antiperovskite Ca3OSn, (110) biaxial strain, ε = +1.5% by SevenNet-l3i5 (machine-learned potential) => volume 23 Å³ per atom [experimental value: unstrained Ca3OSn (Pm-3m): volume 22.59 Å³/atom (diffraction)]
tetragonal AsCd4CsN2 (#123) by PBEsol (remark: without LO-TO splitting) => highest zone-center phonon frequency 323 cm⁻¹
orthorhombic hafnium digermanide (#63) by PBEsol => formation energy -0.6 eV per atom
Ti2Fe2Ir2SnAl (P-4m2), -1% uniaxial strain along [110] by PBEsol => volume 14 Å³ per atom
Y4AlSiNO8 (P21/c) by PBEsol => shear modulus (Hill average) 66.58 GPa, Young's modulus (Hill average) 172.8 GPa, Poisson's ratio (Hill average) 0.297, longitudinal speed of sound in a polycrystal 7.091 km/s, transverse speed of sound in a polycrystal 3.807 km/s
orthorhombic Pt2Ni3AgAl6 intermetallic (#38) by PET-OMat-S (machine-learned potential) => bulk modulus 151 GPa
TiNb2WSe8 (Pmm2) by HSE06+D3(BJ) (remark: doubtful) => net magnetic moment 0.1 μB per atom
Sc2FeAl4Sn2 (I4/mmm) by SevenNet-l3i5 (machine-learned potential) => shear modulus (Hill average) 20.48 GPa, Young's modulus (Hill average) 57.01 GPa, elastic constant C11 144.2 GPa, elastic constant C12 63.94 GPa, elastic constant C13 51.07 GPa, elastic constant C33 172.7 GPa